Calculated properties

SevenNet-0+D3(BJ) (machine-learned potential) run on Hf₄O₄TeS₃ (I4mm, tetragonal) finished: bulk modulus = 60 GPa
AM05 run on PbZn4Se5 (I-4m2) finished: conduction-band effective mass = 0.42 m0
PET-OMat-S (machine-learned potential) run on ScPd5Ge2 (Immm) finished: V/N = 16.8 Å^3/atom
DFT-HSE06 run on Cs₂PbO₂ (P-1, triclinic) finished: theoretical direct gap Eg,dir = 2.700 eV
DFT-r2SCAN run on Ru₂Co₂Ni (I4mm, tetragonal) (remark: doubtful) finished: C44 = 172.9 GPa, Poisson's ratio (Voigt–Reuss–Hill average) = 0.280, polycrystalline longitudinal elastic wave velocity vl = 5.907 km/s, polycrystalline transverse sound velocity = 3.266 km/s, Debye temperature from elastic constants = 473.7 K
DFT-r2SCAN run on Rh2CoPtAl4 (R-3m), +2% biaxial strain in the (0001) plane (remark: doubtful) finished: energy relative to the unstrained structure = 12.71 meV atom⁻¹, average in-plane stress (σxx + σyy)/2 (tensile > 0) = 7.482 GPa
SevenNet-l3i5 (machine-learned potential) run on BaLa2Hg4 (Immm) (remark: without LO-TO splitting) finished: ω_max(Γ) = 102 cm⁻¹
DFT-HSE06 run on double perovskite Ba₂CoWO₆ finished: theoretical VBM–CBM gap = 0.00 eV; vs expt.: band gap = 2.46 eV (powder, diffuse reflectance)
HSE06+D3(BJ) run on C₂H₉N₄Te₄P (Cc, monoclinic) (remark: doubtful: it includes the strain energy of another functional's geometry) finished: formation energy from the elements = -0.03 eV atom⁻¹
DFT-r2SCAN run on CdIrSn2 (Cmcm) finished: mean density of states in a window of roughly ±0.2 eV centred on EF = 0.320 states/eV per atom
DFT-PBEsol run on FeCo4Ga3 (R-3m), -3% biaxial strain in the (0001) plane finished: lattice parameter a = 3.873 Å, c = 20.16 Å, density = 9.527 g cm⁻³, mean nearest-neighbour distance = 2.385 Å, min. Fe–1NN distance = 2.379 Å, d_max from Fe to its first coordination shell = 2.505 Å
DFT-r2SCAN run on La₂Rh₂PdSn₃ (Amm2, orthorhombic) finished: lattice parameter a = 4.536 Å, b lattice parameter = 4.358 Å, c = 19.11 Å, density = 8.319 g cm⁻³, mean nearest-neighbour distance = 2.813 Å, min. La–1NN distance = 3.401 Å
SCAN run on PtAl₂ (platinum dialuminide) (I4/mmm, tetragonal) finished: V/N = 14.6 Å^3/atom; vs expt.: PtAl2 (Fm-3m): volume = 17.20 Å³/atom (diffraction)
MGGAC run on Zr3Si5C8 (P3m1) finished: hole conductivity effective mass (directional harmonic mean) = 0.444 m0
BEEF-vdW run on ZnGaSnSb₃ (Imm2, orthorhombic) finished: formation energy from the elements = -0.07 eV atom⁻¹
PET-OMAD-S (machine-learned potential) run on ScF3 (Pm-3m) finished: V/N = 16.3 Å^3/atom; vs expt.: volume = 16.15 Å³/atom (300 K, diffraction)
DFT-PBEsol run on rock-salt columbium carbide finished: mean density of states in a window of roughly ±0.2 eV centred on EF = 0.359 states/eV per atom, average vF = 8.190 10⁵ m/s
DFT-r2SCAN run on Pt₅NiSnSi₂ (I-4m2, tetragonal), in the Pt₅NiGeSi₂ lattice finished: mean density of states in a window of roughly ±0.2 eV centred on EF = 0.308 states/eV per atom
rVV10 run on Nb₂Re₂S₇Te (Pm, monoclinic) finished: hole conductivity effective mass (directional harmonic mean) = 1.075 m0, Hill-averaged shear modulus GH = 31.87 GPa, polycrystalline Young's modulus (Hill) = 79.56 GPa, Poisson's ratio (Voigt–Reuss–Hill average) = 0.248
DFT-r2SCAN run on LiCo₂IO₆ (R3, rhombohedral), (10-10) in-plane biaxial strain of +1.5%, no out-of-plane cell relaxation (remark: doubtful: two programs disagree under PBEsol) finished: energy relative to the unstrained structure = 3.903 meV atom⁻¹
r²SCAN+D3(BJ) run on AlGa₅N₅As (P-6m2, hexagonal) finished: median energy of optical transitions = 5.053 eV
PBEsol+D3 run on TePCl (P3m1, trigonal), in the TeAsCl lattice finished: theoretical direct gap Eg,dir = 0.812 eV
DFT-PBEsol run on AgInTe2 (P3m1), +1.6% biaxial strain in the (0001) plane, other dimensions held finished: mean nearest-neighbour distance = 2.770 Å, min. Te–1NN distance = 2.728 Å, d_max from Te to its first coordination shell = 2.938 Å
DFT-PBEsol run on WPtGe (Pnma, orthorhombic) finished: formation energy from the elements = 0.01 eV atom⁻¹
HSE06+D3(BJ) run on C₈H₁₀ClN₃O (P-1, triclinic) finished: theoretical VBM–CBM gap = 3.74 eV
PET-MAD-S 1.6 (machine-learned potential) run on Y₂Sc₂BiSe₃ (Cmmm, orthorhombic) finished: Hill-averaged shear modulus GH = 38.52 GPa, polycrystalline Young's modulus (Hill) = 98.07 GPa, Poisson's ratio (Voigt–Reuss–Hill average) = 0.273, polycrystalline longitudinal elastic wave velocity vl = 4.463 km/s, polycrystalline transverse sound velocity = 2.493 km/s, Debye temperature from elastic constants = 286.9 K
DFT-PBEsol run on PbHg₄SSe₄ (R3m, rhombohedral) finished: formation energy from the elements = -0.17 eV atom⁻¹
DFT-PBEsol run on GdNi₂P₂ (I4/mmm, tetragonal) finished: lattice parameter a = 3.849 Å, c = 9.321 Å, density = 8.095 g cm⁻³, mean nearest-neighbour distance = 2.395 Å
EAM (force field) run on Fe₂PtCu₂Ni₂ (C2/m, monoclinic) finished: V/N = 11.6 Å^3/atom
DFT-r2SCAN run on Ba₃Co (Cmmm, orthorhombic) finished: mean density of states in a window of roughly ±0.2 eV centred on EF = 0.940 states/eV per atom, average vF = 2.763 10⁵ m/s
DFT (LDA) run on MoWCo₄Ni₂ (Cmmm, orthorhombic) finished: mean density of states in a window of roughly ±0.2 eV centred on EF = 1.227 states/eV per atom
DFT-r2SCAN run on LuGaO₃ (C2/m, monoclinic) finished: V/N = 12.1 Å^3/atom